Benchmark for Li2In2SiS6 (Cc)

### Band gap
| source | value | notes |
|---|---|---|
| GGA-PBE | 2.12 eV | calculated |
| GGA-PBEsol | 2.10 eV | calculated |
| vdW-DF-cx | 2.10 eV | calculated |
| G0W0@r²SCAN | 3.86 eV | calculated |
| LDA | 1.99 eV | calculated |
| PBE0 | 4.00 eV | calculated |
| HSE | 3.26 eV | calculated |
| LC-ωPBE, on the r²SCAN structure | 8.31 eV | calculated |
| vdW-DF2 | 1.72 eV | calculated |
| r²SCAN | 2.65 eV | calculated |
| mTASK, on the r²SCAN structure | 4.05 eV | calculated |
| SCAN | 2.61 eV | calculated |
| MS2 | 2.59 eV | calculated |
| HLE17, on the r²SCAN structure | 2.82 eV | calculated |
| experiment | 3.61 eV | - |

### Volume
| source | value | notes |
|---|---|---|
| GGA-PBEsol | 21.64 Å³/atom | calculated |
| BLYP | 24.52 Å³/atom | calculated |
| vdW-DF-cx | 21.69 Å³/atom | calculated |
| PBE0 | 22.41 Å³/atom | calculated |
| GGA-PBE | 22.93 Å³/atom | calculated |
| r²SCAN | 22.34 Å³/atom | calculated |
| LAK | 22.91 Å³/atom | calculated |
| revPBE | 24.06 Å³/atom | calculated |
| r²SCAN+D3 | 21.67 Å³/atom | calculated |
| BEEF-vdW | 23 Å³/atom | calculated |
| HSE | 22.47 Å³/atom | calculated |
| LDA | 20.68 Å³/atom | calculated |
| r²SCAN0 | 22.14 Å³/atom | calculated |
| r²SCAN+D4 | 21.89 Å³/atom | calculated |
| experiment | 21.87 Å³/atom | 296 K, diffraction |

### Density
| source | value | notes |
|---|---|---|
| r²SCAN | 3.13 g/cm³ | calculated |
| r²SCANh | 3.15 g/cm³ | calculated |
| r²SCAN+rVV10 | 3.21 g/cm³ | calculated |
| HSE | 3.117 g/cm³ | calculated |
| experiment | 3.203 g/cm³ | monoclinic, calculated from X-ray cell |